Simulation summary

formula, space group, functional, remark, volume per atom [Å³ per atom], lab value
TiRhPtCu, P-1, DFT-r2SCAN, -, 13.8, -
monoclinic Au8 Ga2 Sb1, No. 12, DFT-HSE06, -, 18.2, -
Zr4IrPt, P4/mcc, DFT-r2SCAN, -, 20.2, -
tetragonal Mo1 Pd1 V2, No. 129, DFT-PBEsol, -, 14.0, -
rhombohedral As2 Cs4 Mg1, No. 166, DFT-r2SCAN, -, 49.2, -
Y2Pd2Cu3, C2/m, DFT-PBEsol, -, 17.1, -
orthorhombic F3 In1 Mn1, No. 40, DFT-r2SCAN, not the ground state, 18.4, -
Pb2SnMgTe4, P-1, DFT-r2SCAN, -, 32.1, -
Cs2PtF4Cl2, I4/mmm, DFT-PBEsol, -, 22.5, -
tetragonal Ba3 Cl4 Eu1 H4, No. 107, PET-OMat-S (machine-learned potential), -, 22.7, -
orthorhombic C5 N1 Ta6, No. 38, PET-MAD-S 1.6 (machine-learned potential), -, 12.1, -
BaAgBiS3, P21/m, DFT-r2SCAN, -, 26.4, -
SrLaZn2Si2, P-3m1, DFT-PBEsol, -, 22.4, -
orthorhombic Cl4 Fr3 K1, No. 65, MS0, -, 42.0, -
A15 Mo3Pt, -, AM05, -, 15.2, volume 15.50 Å³/atom (diffraction)
monoclinic Se5 Te1 Zr3, No. 8, rev-vdW-DF2, -, 26.1, -